{"formula": "w-BN", "sg": "P63mc", "xc": "r²SCAN+rVV10", "formation energy per atom [eV per atom]": -1.37, "expt.": "formation enthalpy -263.2 kJ/mol, or -1.364 eV/atom (powder, 298.15 K, fluorine bomb calorimetry)"}
{"formula": "Pt4Sc", "sg": "P4/m, No. 83", "xc": "r2SCAN", "formation energy per atom [eV per atom]": -0.88}
{"formula": "TlCsTe", "sg": "P21/m, No. 11", "xc": "r2SCAN", "formation energy per atom [eV per atom]": -0.84}
{"formula": "Cu6BaK4O12", "sg": "Cmmm, No. 65", "xc": "r²SCAN+U", "formation energy per atom [eV per atom]": -1.21}
{"formula": "Pt2Ir", "sg": "P-3m1, No. 164", "xc": "r2SCAN", "formation energy per atom [eV per atom]": 0.06}
{"formula": "GdSrO2F", "sg": "Pnma, No. 62", "xc": "r2SCAN", "formation energy per atom [eV per atom]": -3.60}
{"formula": "RaBaO4", "sg": "Pnma, No. 62", "xc": "r²SCAN+rVV10", "formation energy per atom [eV per atom]": -2.09}
{"formula": "neodymium(III) oxide", "sg": "R-3c, No. 167", "xc": "HSE06", "formation energy per atom [eV per atom]": -3.41, "expt.": "Nd2O3 (P-3m1): formation enthalpy -1808 kJ/mol (powder, 298 K, solution calorimetry)"}
{"formula": "Ga3Rh4Nb", "sg": "P4/mmm, No. 123", "xc": "r2SCAN", "formation energy per atom [eV per atom]": -0.65}
{"formula": "Au2Fe6Si", "sg": "I4/mmm, No. 139", "xc": "r2SCAN", "formation energy per atom [eV per atom]": -0.04}
{"formula": "Ti3CdTlB4", "sg": "R3m", "xc": "r2SCAN", "formation energy per atom [eV per atom]": -0.72}
{"formula": "Al7CoO12", "sg": "R-3, No. 148", "xc": "r2SCAN", "formation energy per atom [eV per atom]": -3.05}
{"formula": "Ba2CaRuO6", "sg": "Fm-3m", "xc": "r2SCAN", "formation energy per atom [eV per atom]": -2.43}
{"formula": "Nb8Cu2O21", "sg": "C2/m, No. 12", "xc": "HSE06", "formation energy per atom [eV per atom]": -2.50}
{"formula": "Al3NdC3", "sg": "P63/mmc, No. 194", "xc": "r2SCAN", "formation energy per atom [eV per atom]": -0.30}
{"formula": "CdCa26C27Se9", "sg": "P3m1, No. 156", "xc": "B3LYP", "formation energy per atom [eV per atom]": -0.74}
{"formula": "NiLaLi", "sg": "Pnma, No. 62", "xc": "PBEsol", "formation energy per atom [eV per atom]": -0.13}
{"formula": "alpha-Sn3Co", "xc": "r2SCAN", "formation energy per atom [eV per atom]": 0.09}
{"formula": "Na2CsBO3", "sg": "Pmmn, No. 59", "xc": "r2SCAN", "formation energy per atom [eV per atom]": -1.97}
{"formula": "TcVNiO7", "sg": "R-3, No. 148", "xc": "r²SCAN+U+rVV10", "formation energy per atom [eV per atom]": -1.75}
{"formula": "Mn8Sb16O33", "sg": "P1", "xc": "r²SCAN+U", "formation energy per atom [eV per atom]": -1.65}
{"formula": "AlBe2CuS4", "sg": "I-4, No. 82", "xc": "r2SCAN", "formation energy per atom [eV per atom]": -1.08}
{"formula": "Ga3Cu3Si5P8S4", "sg": "P1, No. 1", "xc": "HSE06", "formation energy per atom [eV per atom]": -0.46}
{"formula": "SnRh2As", "sg": "P21, No. 4", "xc": "r²SCAN+rVV10", "formation energy per atom [eV per atom]": -0.36}
{"formula": "In2Si2O5", "sg": "Iba2", "case": "no spin", "xc": "r2SCAN", "formation energy per atom [eV per atom]": -2.24}
{"formula": "Ge4TeSe3", "sg": "Pmn21, No. 31", "xc": "r²SCAN+rVV10", "formation energy per atom [eV per atom]": -0.13}
{"formula": "RaSc2O4", "sg": "P21", "xc": "HSE06", "formation energy per atom [eV per atom]": -3.28}
{"formula": "Hg4Mg3Te3", "sg": "P-43n, No. 218", "xc": "r²SCAN+rVV10", "formation energy per atom [eV per atom]": -0.40}
{"formula": "Cd4Mg11Li2Ge2Te18", "sg": "C222, No. 21", "xc": "r2SCAN", "formation energy per atom [eV per atom]": -0.80}
{"formula": "Rh12Th2As7", "sg": "P-3, No. 147", "xc": "r2SCAN", "formation energy per atom [eV per atom]": -0.76}
{"formula": "V2HfGaN2", "sg": "P63/mmc, No. 194", "xc": "r2SCAN", "formation energy per atom [eV per atom]": -1.18}
{"formula": "TaPd6Cu2", "sg": "P-31m", "xc": "r2SCAN", "formation energy per atom [eV per atom]": -0.21}